Computed values

Within PBE, fluorite-type LaH2 [Fm-3m] is found to have a volume of 15.1 Å³/atom. In experiments on LaH2 (Fm-3m), the volume is 15.00 Å³/atom (diffraction).
lanthanum boride (LaB₆) [Pm3̄m] (-2.4% biaxial strain parallel to (001)) was studied in PBE, where its volume equals 9.8 Å³/atom. As measured, unstrained LaB6 (Pm-3m) has a volume of 10.26 Å³/atom (diffraction).
β-AlCo (6 GPa) was studied in EAM (force field), where its volume equals 10.6 Å³/atom.
intermetallic CuAl [P6₃/mmc] was studied in r²SCAN, where its volume equals 13.3 Å³/atom. Experimentally, CuAl (C2/m) has a volume of 14.03 Å³/atom (diffraction).
Within PBEsol, rhombohedral GeTe (2 GPa) is found to have a volume of 25.1 Å³/atom. Experimentally, GeTe (Fm-3m) at ambient pressure has a volume of 27.16 Å³/atom (diffraction).
rutile GeO₂ (-2.4% biaxial strain parallel to (001)) was studied in PBE+D3(BJ), where its volume equals 9.3 Å³/atom. In experiments on unstrained GeO2 (P42/mnm), the volume is 9.26 Å³/atom (diffraction).
Within LDA, CaMg2Sb2 [P-3m1] (at 1 GPa) is found to have a volume of 26.6 Å³/atom. Experiment gives CaMg2Sb2 (P-3m1) at ambient pressure a volume of 28.51 Å³/atom (diffraction).
potassium lithium telluride (KLiTe) [P4/nmm] was studied in PET-OMAD-S (machine-learned potential), where its volume equals 29.0 Å³/atom. When it is measured, the volume is 30.12 Å³/atom (diffraction).
hcp Sr [P6₃/mmc] was studied in PBEsol, where its volume equals 52.3 Å³/atom. As measured, Sr (Fm-3m) has a volume of 56.32 Å³/atom (diffraction).
Within LDA, ordered BeTe₀.₅S₀.₅ [P4̄m2] is found to have a volume of 17.4 Å³/atom.
Within r²SCAN, intermetallic RuIrAgCu [P3m1] is found to have a volume of 14.2 Å³/atom.
Within r²SCAN, ordered Sn₀.₂₅Si₀.₇₅ [P4̄m2] is found to have a volume of 23.4 Å³/atom.
zirconium tantalum carbide (ZrTaC₂) [P4/nmm] (superlattice, 2/2 stacking) was studied in PBEsol, where its volume equals 11.8 Å³/atom.
Within rSCAN, aluminum nitride (AlN) (-1.5% uniaxial strain parallel to [112̄0]) is found to have a volume of 10.3 Å³/atom. Measurements on unstrained AlN (P63mc) find a volume of 10.43 Å³/atom (diffraction).
L12 Ir₃Zr [Pm3̄m] was studied in PBEsol, where its volume equals 15.2 Å³/atom. In the lab, it shows a volume of 15.33 Å³/atom (diffraction).
Within r²SCAN, Ta [Im-3m] is found to have a volume of 18.1 Å³/atom. As measured, Ta (Im-3m) has a volume of 18.01 Å³/atom (diffraction).